First-principles data

Formula; Space group; System; Functional; Result; measured
TiSn5O12; Pc; carriers: electrons; HSE06; "smallest principal electron effective mass (HSE06) 0.23 m0; HSE06 electron effective mass along the heaviest direction 30.77 m0; assured electron density-of-states effective mass (HSE06) 0.48 m0; n-type Fermi surface complexity factor Nv*K* from HSE06 1.4; assured HSE06 conduction-band complexity factor 1.4; minimum vertical separation between the two lowest conduction bands near the CBM (HSE06) 0.44 eV"; -
PbVO3; P2_1/m; -; HSE06, on the structure from r²SCAN+U; high-frequency dielectric constant 4.87; -
rhombohedral LaCuO3; -; temperature: 300; Boltzmann equation in the hybrid HSE06; "mode-averaged relative phonon linewidth ⟨Γ/ω⟩ (HSE06 + BTE, 300 K) 3.53 %; wave-like tunneling fraction of κL at 300 K from the Boltzmann transport equation with HSE06 14.23 %"; -
gallium monoselenide; P-6m2; -; HSE06; calculated E_gap 1.60 eV; band gap 2.01 eV (hexagonal layered, 300 K, photoluminescence)
zinc-blende magnesium monosulfide; -; -; r²SCAN, quasi-harmonic to first order; "mean linear thermal expansion coefficient at 300 K from r2SCAN 5.5 ×10⁻⁶ K⁻¹; average linear thermal expansion coefficient from 300 to 1000 K calculated with r2SCAN 6.7 ×10⁻⁶ K⁻¹; r2SCAN Grüneisen parameter γ at 300 K 0.61; r2SCAN thermal pressure coefficient at 300 K 0.98 MPa/K"; MgS (cubic, Fm-3m): linear thermal expansion coefficient 14.6 10⁻⁶/K
Zn2W3O8; P6_3mc; -; r²SCAN with the gap of HSE06, with independent particles; "optical constant k of the film at 633 nm 0.00; n_film(633 nm) 2.56"; -
delafossite CuFeO2; R-3m; temperature: 300; Boltzmann equation in r²SCAN+rVV10; "mean phonon Γ/ω at 300 K (r2SCAN BTE) 2.44 %; coherence fraction κC/(κP + κC) at 300 K from r2SCAN BTE calculations 1.23 %"; -
germanium(IV) oxide; P4_2/mnm; temperature: 300; Boltzmann equation in PET-MAD, on a structure that the potential relaxed and DFT didn't; "average lattice thermal conductivity at 300 K from the Boltzmann transport equation with a machine-learned potential 44.24 W/mK; highest principal lattice thermal conductivity at 300 K from the Peierls–Boltzmann equation with a machine-learned force field 58.41 W/mK; κL along the lowest-κ direction at 300 K (MLIP, BTE) 37.16 W/mK; κph anisotropy ratio (max/min, 300 K, MLFF + BTE) 1.57; isotopically pure mean κL at 300 K (MLIP, BTE) 46.68 W/mK; average phonon linewidth-to-frequency ratio at 300 K from the Boltzmann transport equation with a machine-learned interatomic potential 0.87 %"; GeO2 (P42/mnm): thermal conductivity 52.9 W/(m K) (film, 1100 nm, along c, 300 K, time-domain thermoreflectance)
BiSbS3; R3m; (01-18) surface; r2SCAN; surface energy per unit area 0.16 J/m²; -
Rb3Ag2GaS4; P2_1/c; -; r²SCAN+rVV10; incompressibility 21 GPa; -
CoPdCu2; P-6m2; -; r2SCAN; incompressibility 176 GPa; -
K3NaLuTaO6; C2; -; r²SCANh; calculated E_gap 5.55 eV; -
MnTaTe; F-43m; -; r²SCAN+rVV10; incompressibility 190 GPa; -
rhombohedral caesium lead fluoride; -; -; r²SCAN+rVV10; formation energy per atom -2.74 eV per atom; -
Ra6Hf5TiO18; C2/m; -; r²SCAN, of the electrons alone, at long wavelengths; "birefringence Δn 0.002; refractive index n 2.154"; -
La3Al4O7; I4/mmm; -; r2SCAN; formation energy per atom -2.88 eV per atom; -
Nb2Ge; Pnma; -; r2SCAN; "r2SCAN-calculated λ × mean-squared phonon energy 132 meV²; α²F-weighted log-average phonon energy from r2SCAN 19.5 meV"; -
Mg3Pt4In8; Pm-3m; -; r²SCAN+rVV10; "plasma frequency anisotropy ωp,mid/ωp,max along the principal axes 1; fraction of incident solar radiation absorbed by a flat surface 36 %; light transmittance τv of a layer of thickness 10 nm under daylight illumination 20 %; LSPR quality factor −ε′/ε″ (λ = 633 nm) 0.18; 633 nm reflectivity 59 %; reflectance difference between polarizations at 633 nm 0 points"; -
Cs3CuSiSe4; Cm; -; r2SCAN; incompressibility 17 GPa; -
Pt3As2Se9; P31m; -; TASK; calculated offset of the lowest direct gap above the band gap from the TASK meta-GGA 0.00 eV; -
chromous fluoride; Pnma; -; r²SCAN+U; incompressibility 23 GPa; -
CaMg2Sb2; Fdd2; (001) surface; r²SCAN+rVV10; surface energy per unit area 0.62 J/m²; -
Cu(BF4)F; C2/m; -; r²SCAN+U+rVV10; frequency of the lowest-lying optical mode 33 cm-1; -
oxygen difluoride; Imm2; -; r²SCAN+rVV10; formation energy per atom -0.02 eV per atom; -
Sn3As4; P-43m; temperature: 900, bands: hse06, carriers: holes, doping: 19; r²SCAN's bands fitted to HSE06's (with spin-orbit coupling); band gap used in the calculation (HSE06 with spin-orbit coupling) 1.02 eV; -
BaCo(SO4)2; C2/m; -; HSE06, on the structure from r²SCAN+U; high-frequency dielectric constant 2.61; -
BaSb2B2O7; R32; -; r²SCAN+rVV10; incompressibility 85 GPa; -
LiAl3N2O2F12; R-3m; -; BSE on r²SCAN; "X-ray linear dichroism (XLD) at the oxygen K edge 14.18 Mb; BSE core-exciton binding energy of the first O K-edge peak 7.3 eV"; -
AgZn2InS4; I-42m; -; TASK; calculated offset of the lowest direct gap above the band gap from the TASK meta-GGA 0.00 eV; -
Sc2Ti2O7; Fd-3m; -; r2SCAN; magnetization M 0.00 μB/atom; -
ruthenium ditelluride; Pa-3; -; r2SCAN; "theoretical density 8.85 g/cm³; formation energy with respect to competing phases 11 meV atom⁻¹; cohesive energy 4.00 eV per atom"; density 9.066 g/cm³ (pyrite)
GdYThO2NH3; Imm2; temperature: 300; Boltzmann equation in PET-OMat, on a structure that the potential relaxed and DFT didn't; "ratio of coherences' conductivity κC to total lattice thermal conductivity at 300 K (Boltzmann equation, machine-learned force field) 0.93 %; fraction of the scattering of heat-carrying phonons arising from four-phonon (4ph) processes at 300 K in a Boltzmann transport calculation with a machine learning interatomic potential (MLIP) 4.9 %; phonon mean-free-path at a normalised accumulated thermal conductivity of 0.5 at 300 K (Peierls–Boltzmann equation, ML interatomic potential) 100.3 nm; lattice thermal conductivity κa at 300 K (Boltzmann transport, ML potential) 16.82 W/mK; κL along b at 300 K (BTE, MLIP) 14.32 W/mK; c-axis lattice thermal conductivity at 300 K from the Boltzmann transport equation with a machine-learned potential 9.96 W/mK"; -